Computed values

Compound; Space group; Theory; Result; experimental value
iron monoxide (FeO); Ama2; r2SCAN+U; "density ρ 5.04 g/cm3; E_hull (compound itself excluded from the hull) 45 meV atom⁻¹"; FeO (Fm-3m): density = 5.99 g/cm³
Li2BaEuSb2 (lithium barium europium antimonide); P-3m1; r2SCAN+rVV10; cell volume per atom 28.6 Å^3/atom; -
Li2CaC; Fm-3m; r2SCAN+rVV10; cell volume per atom 11.9 Å^3/atom; -
lithium monoboride (LiB); R-3m; r2SCAN meta-GGA; net magnetization 0.00 μB per atom; -
PdGa2; Fm-3m; r2SCAN meta-GGA; net magnetization 0.00 μB per atom; -
CdZn3Te4; I-42m; HSE06 hybrid DFT; cell volume per atom 30.5 Å^3/atom; -
CsKLaTaO5; P4/nmm; r2SCAN meta-GGA; cell volume per atom 17.8 Å^3/atom; -
Cs2MgFeO4; I-4; r2SCAN+U; formation enthalpy -1.86 eV atom⁻¹; -
Co2VO4 (cobalt vanadium oxide); I41/amd; r2SCAN+U; cell volume per atom 10.5 Å^3/atom; -
CeTh2O6 (cerium thorium oxide); P-3m1; r2SCAN meta-GGA; theoretical smallest direct band-gap energy Eg,dir 2.26 eV; -
TaNbOs; I4mm; r2SCAN meta-GGA; net magnetization 0.00 μB per atom; -
LaCrAsO; P4/nmm; r2SCAN meta-GGA; formation enthalpy -2.03 eV atom⁻¹; -
Mg2ZnN2 (magnesium zinc nitride); P63/mmc; r2SCANh; theoretical bandgap 1.38 eV; -
wurtzite MnO; P63mc; r2SCAN+U; "current spin polarization along the optimal direction 0.0 %; maximum altermagnetic splitting ΔE_max 0.00 eV; mean altermagnetic band splitting 0.000 eV; stabilization energy of the best altermagnetic state over the best non-altermagnetic state -46.0 meV per magnetic atom"; -
AlPO4; I-4; r2SCAN meta-GGA; cell volume per atom 15.4 Å^3/atom; volume = 12.94 Å³/atom (diffraction)
LuCrO3; R3c; r2SCAN+U; "site magnetic moment (max.) 2.38 μB; spontaneous magnetization 0.00 T; energy of the lowest non-ferromagnetic order relative to the ferromagnetic state -14 meV per magnetic atom"; LuCrO3 (Pnma): ordered moment = 2.51 μB (for Cr, 4.2 K)
silver bismuth ditelluride (AgBiTe2); P3m1; r2SCAN+rVV10; bulk modulus K 49 GPa; -
CrMoO(PO4); C2/c; r2SCAN+rVV10; "density ρ 4.60 g/cm3; E_hull (compound itself excluded from the hull) 161 meV atom⁻¹; crystal binding energy relative to isolated atoms 5.57 eV atom⁻¹"; -
Zr3MoCdAl2; Pmmm; r2SCAN meta-GGA; "density ρ 6.70 g/cm3; E_hull (compound itself excluded from the hull) 96 meV atom⁻¹; crystal binding energy relative to isolated atoms 4.70 eV atom⁻¹; density of states at the Fermi level 0.52 per eV per atom"; -
Na3CoF6; P-1; r2SCAN+U; "density ρ 3.17 g/cm3; E_hull (compound itself excluded from the hull) 14 meV atom⁻¹"; -
NaNbSe2 (sodium niobium selenide); R3m; r2SCAN meta-GGA; net magnetization 0.00 μB per atom; -
NiFeS4 (nickel iron sulfide); P21/c; HSE06 hybrid DFT; cell volume per atom 14.5 Å^3/atom; -
Rh3Te2 (rhodium telluride); Cmcm; GGA-PBE; net magnetization 0.00 μB per atom; -
potassium chromium disulfide (KCrS2); Fd-3m; GGA-PBE; "site magnetic moment (max.) 2.85 μB; spontaneous magnetization 0.43 T; energy of the lowest non-ferromagnetic order relative to the ferromagnetic state 30 meV per magnetic atom"; KCrS2 (R-3m): ordered moment = 3.04 μB (for Cr, powder neutron diffraction)